Computed values

With DFT-PBEsol, we obtain for Cd<sub>2</sub>HgZnS<sub>4</sub> [Pm, #6] a formation energy per atom of -0.54 eV/atom.
Calculations on Ge2TeS3 [C2] (+1% uniaxial strain along [010], other dimensions held) with DFT-PBEsol (remark: doubtful) yield a harmonic average of the effective mass of holes over crystal directions of 1.119 m_0.
Calculations on Pt3Ni4Cu [I4/mmm] with DFT-HSE06 yield an electronic density of states near the Fermi level (within about 0.2 eV) of 0.395 states/eV per atom, a spin polarisation near the Fermi level of -36.42 % and a largest local spin magnetic moment μ<sub>spin</sub> of 0.963 μB.
Calculations on Cu<sub>10</sub>AlIn [P-62m, #189] ((0001)-plane biaxial strain: +2%, cell clamped out of plane) with optB88-vdW yield a calculated band gap E<sub>g</sub> of 0.00 eV.
Calculations on Mg<sub>3</sub>Hg<sub>3</sub>Se<sub>5</sub>Te [P3m1, #156] with PET-OMat-S+D3(BJ) (machine-learned potential) yield a bulk modulus K of 46 GPa.
With DFT-r2SCAN, we obtain for MgHg<sub>2</sub>S<sub>3</sub> [P-3m1, #164] (same cell size and shape as MgHg<sub>2</sub>Se<sub>3</sub>) a ⟨d<sub>NN</sub>⟩ of 2.810 Å and a ⟨d⟩ from the S site to its 6 NNs of 2.839 Å.
With DFT (LDA), we obtain for AsS [C2/c] (at 1.5 GPa) a calculated band gap E<sub>g</sub> of 0.73 eV. When AsS (realgar, P21/c) at ambient pressure is measured, the optical gap is 2.4 eV (photoconductivity).
With BLYP, we obtain for CaVIrGe<sub>2</sub> [I-4m2, #119] a net spin moment of 0.15 μB/atom.
Calculations on Na2Ta2Se3S [P3m1] (+2% biaxial strain in the (0001) plane) with DFT-r2SCAN yield a calculated band gap E<sub>g</sub> of 0.71 eV.
Calculations on HfZrS3Te [P3m1] with DFT-r2SCAN (remark: doubtful: it includes the strain energy of another functional's geometry) yield a formation energy per atom of -1.59 eV/atom.
Calculations on ZrRhGa [Pnma, #62] with DFT-PBEsol yield a formation energy per atom of -0.82 eV/atom.
Calculations on CrPd8 [I4/mmm] (spins ferromagnetic) with PBEsol+SOC yield a calculated band gap E<sub>g</sub> of 0.00 eV.
With DFT-HSE06, we obtain for Ir<sub>4</sub>Pt<sub>6</sub>Ni<sub>2</sub>CuAu<sub>3</sub> [P1, #1] (at 3 GPa) a calculated band gap E<sub>g</sub> of 0.00 eV.
Calculations on hexagonal Ni<sub>3</sub>N with vdW-DF3-opt2 yield a cell volume per atom of 9.7 Å³/atom.
Calculations on RbMgBiCl<sub>6</sub> [P312, #149] (at 4.5 GPa) with DFT-HSE06 yield an a of 6.730 Å, a unit-cell edge length c of 6.152 Å, a calculated density of 3.657 g cm⁻³, a ⟨d<sub>NN</sub>⟩ of 2.546 Å, a minimum distance from Mg to its nearest neighbors of 2.458 Å and a longest Mg–X distance (X = first-shell neighbor) of 2.458 Å.
Calculations on Ir<sub>3</sub>PtCu [R3m, #160] (at 2.5 GPa) with DFT-r2SCAN yield a cell volume per atom of 14.0 Å³/atom.
With HISS, we obtain for NbRuMo<sub>4</sub> [Cmmm, #65] a bulk modulus K of 286 GPa.
Calculations on CdI2-type SiS2 [P-3m1] with PBEsol+D3(BJ) yield a cell volume per atom of 16.8 Å³/atom. As measured, SiS2 (I-42d) has a volume of 21.34 Å³/atom (diffraction).
With DFT-HSE06, we obtain for CrAs<sub>2</sub> [Pnn2, #34] (at 5 GPa) a largest local spin magnetic moment μ<sub>spin</sub> of 2.893 μB.
With PET-OMat-S (machine-learned potential), we obtain for Sc4Si2N [I4/mmm] a cell volume per atom of 18.2 Å³/atom.
Calculations on BaNiSnGe<sub>2</sub> [I4mm, #107] with SevenNet-l3i5 (machine-learned potential) yield a minimum optical phonon frequency ω<sub>min</sub> at the Γ point (imaginary modes negative) of 71.13 cm⁻¹.
Calculations on Al<sub>6</sub>GaP<sub>4</sub>As<sub>3</sub> [R3m, #160] (+1.6% isotropic strain within the (0001) plane) with DFT-HSE06 yield a calculated minimum direct energy gap of 2.469 eV, a strain energy of 6.199 meV per atom and a ⟨σ<sub>∥</sub>⟩ (tension positive) of 2.884 GPa.
With SG4, we obtain for Y3Au2Mg3 [P-62m] an electronic density of states near the Fermi level (within about 0.2 eV) of 0.848 states/eV per atom.
Calculations on Y<sub>2</sub>CoNi<sub>4</sub>Si<sub>3</sub> [P-4m2, #115] (at 4 GPa) with DFT-PBEsol yield a cell volume per atom of 14.0 Å³/atom.